Within PBE, orthorhombic ZrCoSi₄ [Amm2] (remark: doubtful: it includes the strain energy of another functional's geometry) is found to have a ΔHf of -0.31 eV/atom. orthorhombic TaNbRu₅Rh [Pmm2] was studied in PBE, where its computed electronic band gap equals 0.00 eV. rhombohedral ordered AlP₀.₅As₀.₅ [R3m] was studied in GFN1-xTB (tight binding), where its C44 equals 27.78 GPa, its Poisson's ratio (Voigt–Reuss–Hill average) equals 0.294, its Vickers hardness HV from an empirical formula equals 4.927 GPa, its vL (polycrystal) equals 6.020 km/s, its transverse sound velocity vt of the polycrystalline aggregate equals 3.251 km/s and its ΘD (elastic) equals 388.5 K. Within PBE, BC8 germanium is found to have a near-Fermi-level density of states (DOS, window half-width ≈ 0.2 eV) of 0.177 states/eV per atom. Within PBE, rhombohedral PbMg₃S₄ [R3m] (at the lattice parameters of PbCd₃S₄) is found to have a computed electronic band gap of 1.65 eV. Within r2SCAN, rhombohedral Ti₅RuAlC₃ [R3m] (ε_[0001] = +3%, uniaxial) is found to have a computed electronic band gap of 0.00 eV. Within r2SCAN, tetragonal NiCuAl₂ [P4/mmm] is found to have a near-Fermi-level density of states (DOS, window half-width ≈ 0.2 eV) of 0.213 states/eV per atom, a ⟨vF⟩ of 9.603 10⁵ m/s, a GH of 75.69 GPa, a VRH-averaged elastic modulus E of 195.5 GPa, a C11 of 210.1 GPa and a C12 of 129.5 GPa. tetragonal TiMn₂Ir₅C₂ [P4/mbm] was studied in PBE, where its lattice constant a equals 9.459 angstrom and its c equals 2.959 angstrom. LiInO2 [P4/nmm] (-1.5% biaxial strain in the (001) plane) was studied in PBE+D3(BJ), where its lattice constant a equals 3.274 angstrom, its c equals 8.451 angstrom, its mass per unit volume equals 5.637 g cm⁻³, its mean nearest-neighbour (NN) spacing equals 1.985 angstrom, its minimum first-shell distance around In equals 1.975 angstrom and its longest In bond length in the first coordination shell equals 2.353 angstrom. Within r2SCAN, SnSi3O8 [Pmm2] (+2% uniaxial strain along [001]) is found to have a direction-averaged hole mass mh (harmonic mean) of 1.390 mₑ. tetragonal AuCu₂ [I4/mmm] (ε_[110] = +0.5%, uniaxial) was studied in EAM (force field), where its volume equals 13.5 A^3/atom. Within PET-OMat-S (machine-learned potential), tetragonal HfW₂VO₈ [P-4m2] (remark: doubtful: it relaxed to a cell whose proportions differ from the given one's by over 8%) is found to have a volume of 13.3 A^3/atom. A sheet of SnCuO2 (+2.4% uniaxial strain in its plane, at right angles to a shortest lattice vector) was studied in PBE, where its mean nearest-neighbour (NN) spacing equals 2.030 angstrom, its thickness d from the bottommost to the topmost atom equals 1.518 angstrom, its minimum first-shell distance around O equals 1.939 angstrom, its longest O bond length in the first coordination shell equals 1.994 angstrom and its resulting in-plane strain in the transverse direction equals -1.092 %. TiS2 [P-3m1] (-1.2% biaxial strain in the (0001) plane) was studied in PBE+D3(BJ), where its lattice constant a equals 3.315 angstrom, its c equals 5.542 angstrom, its mass per unit volume equals 3.525 g cm⁻³, its mean nearest-neighbour (NN) spacing equals 2.399 angstrom, its minimum first-shell distance around S equals 2.399 angstrom and its longest S bond length in the first coordination shell equals 2.399 angstrom. As measured, unstrained TiS2 (P-3m1) has a = 3.4 Å (powder X-ray diffraction) and a density of 3.22 g/cm³ (293 K). Within PET-OMAD-S (machine-learned potential), a nanosheet of lead(II) selenide (remark: without LO-TO splitting) is found to have a top zone-centre optical mode of 163 1/cm. Within GW (G₀W₀@PBE), tetragonal rutile stannic oxide (-1% biaxial strain parallel to (001)) is found to have a computed electronic band gap of 1.87 eV. Experimentally, unstrained SnO2 (P42/mnm) has a band gap of 3.6 eV (bulk).